DFT results

[r2SCAN+rVV10] ScRhTe (F-43m): density = 7.47 g/cm³, energy above competing phases = -77 meV/atom, cohesive energy = 5.35 eV/atom
[r2SCAN+rVV10] cubic perovskite Br3CaCs: volume = 36.2 Å³ per atom
[r2SCAN+rVV10] CaIn2P2 (P63/mmc): net moment = 0.00 μB per atom
[r2SCAN] O9Ru3Sr (P21/m, No. 11): bulk modulus = 126 GPa
[r2SCAN] alpha-Bi2O3 (P21/c, No. 14): volume = 16.7 Å³ per atom [measured: volume = 16.47 Å³/atom (diffraction)]
[HSE06] Ca2O3V (P-3m1, No. 164): largest atomic moment = 2.23 μB, magnetisation = 0.00 T, lead of parallel spins over the best other order = -101 meV per magnetic atom
[AMSET (on r2SCAN's bands)] SnSr2 (Pnma, No. 62), light: 638, lifetime: 1, gap: G0W0, bands: semilocal: mobility of electrons in the cell = 144.2 cm²/(V s), mobility of holes in the cell = 40.4 cm²/(V s)
[r2SCAN] NaPt4Si3 (P4/mmm): density = 11.44 g/cm³, energy above competing phases = 14 meV/atom, cohesive energy = 5.45 eV/atom, states at Fermi level = 0.29 per eV per atom